DFT results

Calculations on La2Be2O5 (C2/c) with PBE yield a volume of 15.4 Å³ per atom. With r2SCAN+U, we obtain for HoCrTeO6 (P-31c) a volume of 12.1 Å³ per atom. Calculations on TmMgGa (P-62m) with PBE yield a volume of 22.0 Å³ per atom. Experiment gives it a volume of 21.75 Å³/atom (diffraction). With r2SCAN+U+rVV10, we obtain for CaMn2O4 (Cmcm) a volume of 10.6 Å³ per atom. As measured, CaMn2O4 (Pbcm) has a volume of 10.64 Å³/atom (2 K, diffraction).